DFT results

Compound; Symmetry; Theory; Remark; Result; measured
sinoite (N2OSi2); -; DFT-PBEsol; -; "lattice parameter along the a axis 8.919 Å; b 5.518 Å; c 4.865 Å"; a = 8.891, b = 5.478, c = 4.83 Å (diffraction, on the paper's own axes)
MnI2; P-3m1; r2SCAN+D3; D3 may have made this false; "lattice parameter along the a axis 4.120 Å; c 6.846 Å"; a = 4.15 Å (CdI2 type)
Ni2MnIn; Fm-3m; DFT-r2SCAN; -; lattice parameter along the a axis 6.037 Å; a = 6.068 Å (L2_1)
CoB; Pnma; rVV10; -; "lattice parameter along the a axis 5.202 Å; b 3.064 Å; c 3.931 Å"; a = 5.243, b = 3.037, c = 3.948 Å (diffraction, on the paper's own axes)
cubic N4Zr3; -; vdW-DF2; -; lattice parameter along the a axis 6.978 Å; a = 6.74 Å (powder)
Cl3Er; No. 12; BLYP; it relaxed far from the starting structure; "lattice parameter along the a axis 7.037 Å; b 12.189 Å; c 11.284 Å; lattice angle β 102.05 °"; -
rhombohedral AlLaO3; -; vdW-DF-cx; -; "lattice parameter along the a axis 5.364 Å; c 13.080 Å"; a = 3.792 Å (pseudocubic, 298 K, pseudocubic cell)
layered LiVO2; R-3m; DFT-r2SCAN; -; "lattice parameter along the a axis 2.892 Å; c 14.563 Å"; a = 2.83, c = 14.87 Å (298 K)
α-WB; I41/amd; rVV10; -; "lattice parameter along the a axis 3.156 Å; c 17.079 Å"; a = 3.115, c = 16.93 Å (α, MoB type)
half-Heusler HfCoSb; F-43m; OFR2; -; lattice parameter along the a axis 6.000 Å; a = 6.038 Å
hexagonal GeMn3; -; r2SCAN+rVV10; -; "lattice parameter along the a axis 5.315 Å; c 4.382 Å"; a = 5.36, c = 4.32 Å (hexagonal DO19)
cubic BaO3Sn; No. 221; DFT-HSE06; -; lattice parameter along the a axis 4.121 Å; a = 4.117 Å (cubic)
α-AlH3; -; AM05; -; "lattice parameter along the a axis 4.378 Å; c 11.812 Å"; a = 4.449, c = 11.804 Å (powder)
matlockite-type BiIO; -; BLYP; it relaxed far from the starting structure; "lattice parameter along the a axis 4.101 Å; c 15.252 Å"; a = 3.984, c = 9.128 Å (tetragonal)
gamma′-Fe4N; Pm-3m; vdW-DF-cx; -; lattice parameter along the a axis 3.738 Å; a = 3.791 Å (γ', near its stability limit)
defect chalcopyrite CdGa2S4; I-4; rVV10; -; "lattice parameter along the a axis 5.602 Å; c 10.350 Å"; a = 5.57 Å
URu2Si2; I4/mmm; optB88-vdW; -; "lattice parameter along the a axis 4.167 Å; c 9.558 Å"; a = 4.13, c = 9.6 Å (diffraction)
yttrium aluminum garnet (Al5O12Y3); -; r2SCAN+rVV10; -; lattice parameter along the a axis 11.984 Å; a = 12.01 Å
rutile F2Mn; No. 136; DFT-r2SCAN; -; "lattice parameter along the a axis 4.869 Å; c 3.296 Å"; a = 4.865 Å (rutile, X-ray diffraction)
hexagonal Pd2Si; -; r2SCAN-L; -; "lattice parameter along the a axis 6.501 Å; c 3.543 Å"; a = 6.48, c = 3.42 Å (C22)
GaV4S8; F-43m; RPBE; -; lattice parameter along the a axis 9.851 Å; a = 9.661 Å (300 K, X-ray powder diffraction)
C14 Laves phase Cr2Ti; -; r2SCAN+D4; -; "lattice parameter along the a axis 4.847 Å; c 7.768 Å"; a = 4.932, c = 7.961 Å (MgZn2 type (C14), high-temperature phase)
AlZr3; No. 221; r2SCANh; -; lattice parameter along the a axis 4.372 Å; a = 4.373 Å (L1_2)
Co2Na7O6; No. 15; r2SCAN0; -; "lattice parameter along the a axis 14.319 Å; b 5.724 Å; c 10.554 Å; lattice angle β 105.24 °"; -